Calculated properties

Task: estimate the vdW-DF2 result for Na2InGaTe4 in I-42m.
Answer: volume 39 Å³ per atom

Task: estimate the AM05 result for the sodium rubidium potassium arsenide NaRbKAs in F-43m.
Answer: volume 34 Å³ per atom

Q: What does OFR2 give for the Hf-Cr-In compound Hf2CrIn in P4/mmm (+2.4% uniaxial strain along [100])?
A: The volume is 19 Å³ per atom.

Q: What does PET-OMat-S (machine-learned potential) give for AlIn4N3Sb2 in Cm?
A: The volume is 22 Å³ per atom.

Task: estimate the SG4 result for the zinc zirconium nitride Zn2ZrN2 in P-3m1.
Answer: volume 12 Å³ per atom

Q: What does HSE06 give for Ga2PbS2Se2 in Cccm?
A: The volume is 25 Å³ per atom.

Task: estimate the r2SCAN+D4 result for Mg2SiTe4 in I-42m.
Answer: volume 34 Å³ per atom

Task: estimate the optPBE-vdW result for the yttrium scandium nitride Y2Sc3N5 in R3m.
Answer: volume 16 Å³ per atom

Task: estimate the LDA result for CdS2SeTeZn3 in Pmm2.
Answer: volume 22 Å³ per atom

Task: estimate the LAK result for the palladium silver oxide PdAgO2 in Pmmm.
Answer: volume 14 Å³ per atom

Q: What does PET-OMat-S (machine-learned potential) give for CoPS in Pmn2_1 (+1% uniaxial strain along [100])?
A: The volume is 14 Å³ per atom.

Q: What does PET-OMAD-S (machine-learned potential) give for tetragonal Pt2Si (-1.2% biaxial strain in the (100) plane)?
A: The volume is 15 Å³ per atom.
In the lab, unstrained Pt2Si (I4/mmm) shows a volume of 15.49 Å³/atom (diffraction).

Q: What does r2SCAN+rVV10 give for CGe3 in P3m1 (-2.4% biaxial strain in the (10-10) plane)?
A: The volume is 17 Å³ per atom.

Task: estimate the HSE06 result for the niobium iron nickel silicide NbFeNiSi2 in I-4m2.
Answer: volume 13 Å³ per atom

Q: What does HISS+SOC give for LaCu2InO4 in P-3m1?
A: The volume is 16 Å³ per atom.

Q: What does r2SCAN give for the cesium potassium sulfide CsKS in R-3m?
A: The volume is 40 Å³ per atom.

Q: What does SevenNet-l3i5+D3(BJ) (machine-learned potential) give for chalcopyrite ZnSnN2 in I-42d?
A: The volume is 14 Å³ per atom.

Q: What does PBEsol give for the Mn-Rh compound Mn3Rh in Pm-3m (+0.75% biaxial strain in the (001) plane) (remark: doubtful)?
A: The volume is 12 Å³ per atom.

Task: estimate the r2SCAN result for Be5HgS3Se3 in P3m1.
Answer: volume 17 Å³ per atom

Q: What does MACE-MPA-0 (machine-learned potential) give for ordered ZnS0.2Te0.8 in R3m?
A: The volume is 28 Å³ per atom.

Task: estimate the LAK result for the hafnium tungsten carbide HfW2C3 in P-3m1.
Answer: volume 11 Å³ per atom

Task: estimate the r2SCAN result for Ca4La4IrRu in I4/mmm (-1% biaxial strain in the (001) plane).
Answer: volume 36 Å³ per atom

Task: estimate the PBEsol result for BeGe2MgP4 in I-4 (+2% biaxial strain in the (110) plane).
Answer: volume 20 Å³ per atom

Q: What does PBEsol give for the V-W compound VW in Pm-3m (1 + 1 superlattice)?
A: The volume is 14 Å³ per atom.

Q: What does HSE06 give for 1T-PdSe2 in P-3m1?
A: The volume is 20 Å³ per atom.
As measured, PdSe2 (Pbca) has a volume of 21.20 Å³/atom (diffraction).

Task: estimate the PET-MAD-S 1.6 (machine-learned potential) result for the beryllium selenide BeSe in P4_2/mnm.
Answer: volume 18 Å³ per atom

Task: estimate the r2SCAN+SOC result for Cu2TlAlSe3S in P1.
Answer: volume 23 Å³ per atom

Task: estimate the r2SCAN result for BiCsF6KRb in R3.
Answer: volume 22 Å³ per atom

Q: What does PBEsol give for the magnesium tin fluoride MgSnF6 in R-3?
A: The volume is 14 Å³ per atom.

Q: What does r2SCAN give for Mg3NSb in Pm-3m (-0.8% biaxial strain in the (001) plane)?
A: The volume is 16 Å³ per atom.

Q: What does LAK give for AlB2N3 in I-4m2 (+2.25% biaxial strain in the (110) plane)?
A: The volume is 8 Å³ per atom.

Q: What does PBEsol give for the niobium cobalt silicide NbCo2Si2 in I4/mmm?
A: The volume is 12 Å³ per atom.